GGA-PBE predicts that Co1 Cu3 Sb2 in #99 (remark: doubtful) has a density of 8.657 g/cm³, a mean distance to the nearest neighbour of 2.591 Å, a lattice constant a of 3.856 Å, a lattice constant c of 6.361 Å and a mean distance from the Co site to its 9 nearest neighbours of 2.665 Å.
r²SCAN gives beta-LiAl in #227 a lattice constant a of 6.329 Å, a density of 1.778 g/cm³ and a mean distance to the nearest neighbour of 2.740 Å. Experiment gives it a = 6.37 Å (δ, cubic) and a density of 1.725 g/cm³ (δ, cubic).
PET-OMAD-S+D3(BJ) (machine-learned potential) gives Ca1 F2 in #136 (at 2.5 GPa) a lowest optical phonon at the zone centre (negative if imaginary) of -97.78 cm⁻¹.
GGA-PBEsol gives As2 In5 P1 Sb2 in #8 (-3.6% biaxial strain in the (010) plane, other dimensions held) a mean in-plane stress, positive in tension of -5.073 GPa.
PET-OMat-S (machine-learned potential) predicts that TaVC2 in P-6m2 (remark: without LO-TO splitting) has a highest zone-center phonon frequency of 724 cm-1.
HSE06@PBE gives tetragonal WO₃ in #130 a calculated band gap of 2.62 eV. When WO3 (γ, monoclinic I) is measured, the band gap is 2.6 eV (298 K).
GGA-PBE predicts that O3 Ti2 in #166 has a volume of 23.5 Å³/atom. Experiment gives O3 Ti2 (R-3c) a volume of 10.44 Å³/atom (diffraction).
GGA-PBE predicts that Cd1 Pb1 Ti2 in #123 has a density of states within about 0.4 eV of the Fermi level of 0.910 states/eV per atom and an energy relative to the Pmmm order of -24.36 meV/atom.
GGA-PBEsol predicts that In2GaAlO4 in P-3m1 (remark: without LO-TO splitting) has a highest zone-center phonon frequency of 697 cm-1.
HSE predicts that Hg3 S2 Se1 in #156 has a calculated band gap of 0.00 eV.
PBE+D3(BJ) gives Pt2 S3 Se1 in #156 a calculated smallest direct gap of 0.762 eV.
PET-OMat-S (machine-learned potential) predicts that Cd4 S6 Si1 in #9 (+4.5% shear strain between [010] and [001]) has an energy relative to the unstrained cell of 2.868 meV/atom and a shear stress of 0.827 GPa.
GFN1-xTB (tight binding) predicts that Ga1 In1 P2 in #156 (+3% biaxial strain in the (0001) plane) has an energy relative to the unstrained cell of 17.57 meV/atom and a mean in-plane stress, positive in tension of 3.733 GPa.
GGA-PBEsol gives In1 N8 Sc6 Y1 in #12 a hole mass (harmonic mean over directions) of 0.370 m_e.
GGA-PBE gives rhombohedral KNbO₃ in #160 (-0.5% uniaxial strain along [11-20]) a lattice constant c of 7.062 Å, a density of 4.463 g/cm³, a mean distance to the nearest neighbour of 2.067 Å, a shortest distance from Nb to its first shell of neighbours of 1.877 Å, a longest distance from Nb to its first shell of neighbours of 1.903 Å and a mean transverse strain of 0.212 %. When unstrained KNbO3 (perovskite type) is measured, the density is 4.62 g/cm³ (X-ray cell volume).
r²SCAN+rVV10 gives 1T-HfSe₂ in #164 (+1% biaxial strain in the (0001) plane, other dimensions held) a hole mass (harmonic mean over directions) of 0.584 m_e, an energy relative to the unstrained cell of 2.225 meV/atom and a mean in-plane stress, positive in tension of 1.476 GPa.